compound, symmetry, system, theory, remark, result, measured
α-bismuth ferrite, -, +3.6% shear strain between [1-100] and [11-20], r²SCAN0, -, calculated smallest direct gap 4.780 eV; largest spin moment on one atom 4.153 μB, "BiFeO3 (R3c): ordered moment 3.9 μB (for Fe, give or take 0.2, including the spin that spreads onto neighbouring oxygen, at 5 K, by inelastic neutron scattering, on a single crystal)"
Pt3Mn4, "R3, rhombohedral", -, r²SCAN+rVV10, not the ground state, formation energy -0.44 eV per atom, -
Ba2SrMgTe4, "P2/m, monoclinic", -, PET-OMat-S (machine-learned potential), -, lowest optical phonon at the zone centre (negative if imaginary) 40.14 cm⁻¹, -
NaAg2VS3Se, Cm, -, HSE06 hybrid DFT, -, calculated smallest direct gap 1.765 eV; hole mass (harmonic mean over directions) 0.726 m_e, -
Ti2Nb2MoNi, "P4mm, tetragonal", -, SevenNet-l3i5 (machine-learned potential), -, lowest optical phonon at the zone centre (negative if imaginary) 64.80 cm⁻¹, -
Zr3TaAu8, "Immm, orthorhombic", -, r2SCAN meta-GGA, -, density of states within about 0.4 eV of the Fermi level 0.431 states/eV per atom, -
Pd2Co3Ni2, "R3m, rhombohedral", -, r2SCAN meta-GGA, -, lattice constant a 2.584 Å; lattice constant c 43.87 Å; density 9.953 g/cm³; mean distance to the nearest neighbour 2.495 Å, -
CoNi3SiGe, P-6m2, -, DFT (PBEsol), -, density of states within about 0.2 eV of the Fermi level 0.649 states/eV per atom, -